Computed values

compound	symmetry	system	experiment	theory	remark	result
CaMg₅P₄	P3̄m1	+2.4% (0001) biaxial strain, out-of-plane dimension fixed	-	DFT-r2SCAN	-	nearest-neighbor distance averaged over all atoms 2.668 Å; shortest Ca nearest-neighbour distance 3.050 Å; maximum first-shell bond length around calcium 3.050 Å
Ti₄SiC₂As	P6̄m2	-	-	vdW-DF2	-	DOS within ~0.2 eV of EF 0.530 states/eV per atom
aluminum arsenide	P4₂/mnm	-	AlAs (zinc blende, F-43m): highest zone-centre phonon = 363 cm⁻¹ (Raman)	PET-OMAD-S (machine-learned potential)	without LO-TO splitting	highest-frequency Γ mode without LO–TO splitting 370 cm⁻¹
ordered Mo₀.₅W₀.₅Ge₂	Cmmm	at 3 GPa	-	PET-OMat-S (machine-learned potential)	-	frequency of the lowest Γ-point optical mode (negative values denote imaginary frequencies) 123.4 cm⁻¹
CuAu₂Zn	P4mm	-	-	DFT-HSE06	doubtful: it includes the strain energy of another functional's geometry	formation energy per atom -0.13 eV per atom
Bi2O2Se	I4/mmm	at 10 GPa	-	DFT-r2SCAN	-	calculated bandgap 0.96 eV
Hg5S4Te	R3m	-	-	DFT-PBEsol	-	atomic volume 27.0 Å3/atom
ordered MgVI₁.₅Br₂.₅	Cm	-	-	rVV10	not the ground state	compression modulus 22 GPa